Computed values

* AlC in R-3m: r²SCAN+rVV10 V/N 11.5 Å^3/atom
* monoclinic MgHg3O4 in C2, monoclinic: r²SCAN+rVV10 V/N 14.4 Å^3/atom
* MgSi2Se5 in Cmcm: r²SCAN+rVV10 V/N 25.4 Å^3/atom
* orthorhombic InAlSnO4 in Pnma, orthorhombic: r²SCAN+rVV10 V/N 13.5 Å^3/atom
* monoclinic Ca2NiAg in C2/m, monoclinic: r2SCAN V/N 25.6 Å^3/atom
* tetragonal Sr4ON2 in P4122, tetragonal: r2SCAN V/N 22.0 Å^3/atom
* trigonal CuGa2Si2 in P-3m1, trigonal: r2SCAN V/N 19.2 Å^3/atom
* tetragonal VGaSi2 in P42/mnm, tetragonal: r2SCAN V/N 16.3 Å^3/atom
* rhombohedral BaMn3FeF11 in R3c, rhombohedral: HSE06 V/N 14.7 Å^3/atom
* tetragonal NiRh3Al4 in I4/mmm, tetragonal: r2SCAN V/N 12.9 Å^3/atom
* tetragonal Cu2RuO6 in P42/mnm, tetragonal: r2SCAN V/N 9.8 Å^3/atom
* orthorhombic magnesium scandium sulfide in Pbam, orthorhombic: r2SCAN V/N 19.3 Å^3/atom; vs measured: MgSc2S4 (Fd-3m): volume 21.43 Å³/atom (diffraction)
* Ta3N4 in C2/c: r2SCAN V/N 10.3 Å^3/atom
* B2 TiNi in Pm-3m: r2SCAN V/N 13.3 Å^3/atom; vs measured: TiNi (P21/m): volume 13.70 Å³/atom (diffraction)
* CoSi2Bi in P-3m1, no spin: r²SCAN+rVV10 V/N 18.2 Å^3/atom
* triclinic CoCu2GeAs3 in P-1, triclinic: r²SCAN+rVV10 V/N 15.7 Å^3/atom